Simulation summary

AlInSe₃ (P6₃/mmc, #194), keeping the InAlS₃ lattice by HSE06+D3(BJ) => theoretical band gap 1.58 eV
BaSrTi2O6 (P4mm), -1.5% biaxial strain in the (001) plane by PBE0 => theoretical band gap 4.14 eV [lab value: Ba0.5Sr0.5TiO3 (alloy, Pm-3m): optical gap 3.96 eV (film)]
In₂PAs (P-4m2, #115), (001)-plane biaxial strain: +0.75% by PBE0 => theoretical band gap 1.51 eV
CaWO₄ (calcium tungstate) (I4₁/amd, #141) by HSE06@PBE => theoretical band gap 6.21 eV
CaZn2O3 (R3), at 5 GPa by PBEsol => theoretical band gap 1.49 eV
Hf₂GeSiO₈ (Cmm2, #35), strained +5.4% in shear between [001] and [100] by GLLB-SC => theoretical band gap 5.30 eV
GaInO₃ (R32, #155), (10-10)-plane biaxial strain: -2.25% by PBEsol+D3(BJ) => theoretical band gap 1.33 eV [lab value: unstrained GaInO3 (β-Ga2O3 type, C2/m): band gap 3.3 eV (approximate)]
WMo3S8 (P-6m2), -1.5% uniaxial strain along [11-20] by HSE06@PBE => theoretical band gap 1.26 eV
MgZnO2 (R-3m), -2% uniaxial strain along [0001] by revPBE => theoretical band gap 2.82 eV [lab value: Mg0.5Zn0.5O (alloy): band gap 4.5 eV (film)]
Mg3Zn5S8 (Pm), +2% biaxial strain in the (100) plane by revTPSS => theoretical band gap 2.38 eV
HfNiSi (F-43m), +3% biaxial strain in the (001) plane by PBE0 => theoretical band gap 1.21 eV
ZnCdMg₂O₄ (P3m1, #156), strained +6.75% in shear between [1-100] and [0001] by RPBE => theoretical band gap 1.10 eV
TiSi (F-43m), at 12 GPa by LDA => theoretical band gap 0.00 eV [lab value: TiSi (Pnma) at ambient pressure: band gap 0 eV (metallic, no gap)]
Mo₂Si₅C₇ (R3m, #160), under 8 GPa by GFN1-xTB (tight binding) => theoretical band gap 0.00 eV
Si₃Ge₁₃ (P3m1, #156) by PBEsol => theoretical band gap 0.00 eV
MgTe (F-43m) by AM05 => theoretical band gap 2.33 eV [lab value: band gap 3.4 eV (zincblende, direct, low temperature)]
Hf3V2N5 (Immm) by PW91 => theoretical band gap 0.00 eV
CdHgS2 (P3m1) by GW (G0W0@PBE) => theoretical band gap 0.62 eV
CaZrO3 (P4mm) by mBJ => theoretical band gap 4.53 eV
cubic zirconium monoxide by RPBE => theoretical band gap 0.00 eV
CdZnSe2 (R3m) by HSE06@PBE => theoretical band gap 1.69 eV [lab value: CdZnSe2 (alloy, F-43m): band gap 2.1 eV (experimental value quoted from Adachi's 2009 compilation)]
γ-H₂CdO₂, uniaxial strain ∥ [100]: -1% by mBJ => theoretical band gap 4.11 eV [lab value: H2CdO2 (P-3m1): band gap 4.45 eV (nanostructure, 40 nm, optical absorption)]
epsilon-iron monosilicide (P2₁3, #198) by PBE => theoretical band gap 0.15 eV [lab value: band gap 0.06 eV (electrical transport)]
Hf₂FeNaO₆ (Amm2, #38) by PBEsol (remark: not the ground state) => theoretical band gap 0.37 eV